Simulation summary

Formula & Symmetry & Theory & Bulk modulus [GPa] & measured \\
\hline
La$_5$SbTe$_4$ & I4/mmm, #139 & r2SCAN+rVV10 & 60 & - \\
Cr$_2$NiTe$_4$ & Fd$\bar{3}$m, #227 & r2SCAN meta-GGA & 59 & - \\
LuLi$_3$P$_2$ & P$\bar{3}$m1, #164 & r2SCAN meta-GGA & 67 & - \\
MnLa$_4$OS$_6$ & P6$_3$mc, #186 & r2SCAN meta-GGA & 73 & - \\
ZrTe4 & P4/mcc & r2SCAN meta-GGA & 29 & - \\
ErNi4As2 & P42/mnm & r2SCAN meta-GGA & 165 & - \\
V$_2$Mg$_2$CuO$_8$ & P2$_1$/c, #14 & r2SCAN+U & 113 & - \\
pilsenite (Bi$_4$Te$_3$) & - & r2SCAN+rVV10 & 37 & - \\
Ru$_3$Mg$_2$O$_8$ & C2/m, #12 & r2SCAN+U & 134 & - \\
Al$_3$AgY$_2$ & Cm, #8 & r2SCAN meta-GGA & 81 & - \\
C14 ScFe2 & P63/mmc & r2SCAN meta-GGA & 111 & - \\
InCa$_3$O & Pm$\bar{3}$m, #221 & r2SCAN meta-GGA & 54 & - \\
PtSi & P212121 & r2SCAN meta-GGA & 178 & - \\
NASICON-type V$_2$S$_3$O$_{12}$ & - & r2SCAN+U & 54 & - \\
ZnCu$_2$SiSe$_2$S$_2$ & C2, #5 & r2SCAN+rVV10 & 82 & - \\
Zr$_2$HfO & C2/c, #15 & r2SCAN+rVV10 & 148 & - \\
AlW & P4/nmm, #129 & r2SCAN meta-GGA & 199 & - \\
InScN$_2$ & Pmc2$_1$, #26 & r2SCAN meta-GGA & 142 & - \\
Zr4ZnGa3 & Imm2 & r2SCAN meta-GGA & 120 & - \\
CuSbS & Pnma, #62 & r2SCAN meta-GGA & 63 & - \\
Cs2NaBiBr6 & Fm-3m & r2SCAN+rVV10 & 20 & - \\
Cs$_2$S$_2$O$_6$ & P6$_3$mc, #186 & r2SCAN meta-GGA & 15 & Cs2S2O6 (hexagonal): bulk modulus = 14.97 GPa (293 K, adiabatic, Hill average of single-crystal constants, optical) \\
V$_2$CaO$_6$ & Pbcn, #60 & r2SCAN meta-GGA & 111 & V2CaO6 (C2/m): bulk modulus = 49.1 GPa (powder, high-pressure synchrotron X-ray diffraction) \\
HgBeSi$_2$Sb$_4$ & I$\bar{4}$, #82 & r2SCAN meta-GGA & 57 & - \\